First-principles data

formula, space group, system, observed, functional, remark, result
SnZnS2, "P4/mmm, No. 123", -, -, DFT (PBEsol), doubtful: it includes the strain energy of another functional's geometry, formation energy from the elements -0.07 eV per atom
LaYAl2O6, "R32, No. 155", -, -, LAK, -, effective mass of electrons 1.16 m_e
SnSiO4, Cmmm, -, -, PET-MAD-S 1.6 (machine-learned potential), -, atomic volume 9.9 Å3/atom
cubic perovskite PbTiO3, -, -, "C11 = 234 GPa (cubic paraelectric, 783 K), C44 = 62 GPa (cubic paraelectric, 783 K); PbTiO3 (P4mm): Young's modulus = 81 GPa (298 K)", r2SCAN meta-GGA, -, G_VRH 106.8 GPa; Young's modulus (Voigt–Reuss–Hill average) 271.5 GPa; C11 334.8 GPa; C12 128.7 GPa; C44 109.5 GPa
NaAuRe2O8, I-4, -, -, HSE06@PBE, -, theoretical E_g 2.66 eV
Ti2CdPb, "Pmmm, No. 47", "ε_biax = +1.5% in the (001) plane, all other strains zero", -, PET-OMAD-S (machine-learned potential), -, elastic strain energy 5.447 meV atom⁻¹; average in-plane stress (σ_xx + σ_yy)/2 (tensile > 0) 2.960 GPa
HfTaCSi, "R3m, No. 160", -, -, SevenNet-l3i5 (machine-learned potential), -, bulk modulus K 172 GPa
Sn3N4, "I-43d, No. 220", -, -, DFT-LDA, doubtful: it includes the strain energy of another functional's geometry, formation energy from the elements 0.06 eV per atom
GeSiO4, "Cc, No. 9", -2.4% biaxial strain parallel to (001), -, rigid-ion Morse (force field), doubtful: it relaxed to a cell whose proportions differ from the given one's by over 8%, average in-plane stress (σ_xx + σ_yy)/2 (tensile > 0) -2.019 GPa
TaNbN2, "P3m1, No. 156", -, -, rev-vdW-DF2, -, electronic DOS in a window of about ±0.2 eV centered on the Fermi energy 0.249 states/eV per atom; ⟨v_F⟩ 3.270 10⁵ m/s
ZrNbO4, "P4/mmm, No. 123", -, -, DFT (PBE), -, crystal density 6.366 g/cm3; average nearest-neighbor distance ⟨d_NN⟩ 2.181 angstrom; cell parameter a 3.588 angstrom; lattice parameter c 5.028 angstrom; avg. NN distance at the Nb site (8 neighbors) 2.175 angstrom
CrMnSe2, P-3m1, at 5 GPa, -, DFT (PBE), not the ground state, atomic volume 17.2 Å3/atom
TaTi4C5, "R-3m, No. 166", -, -, r2SCAN meta-GGA, -, theoretical E_g 0.00 eV
AlBNP, "P3m1, No. 156", -, -, DFT-LDA, -, atomic volume 12.6 Å3/atom
L10 NiFe, "P4/mmm, No. 123", -, volume = 11.49 Å³/atom (diffraction), DFT (PBEsol), -, atomic volume 10.8 Å3/atom
In2AsSb, R3m, -, "InAs0.50Sb0.50 (alloy, zinc blende, F-43m): band gap = 0.11 eV (film, 5 K, magneto-infrared transmission)", PBE0, -, theoretical minimum vertical band gap 0.269 eV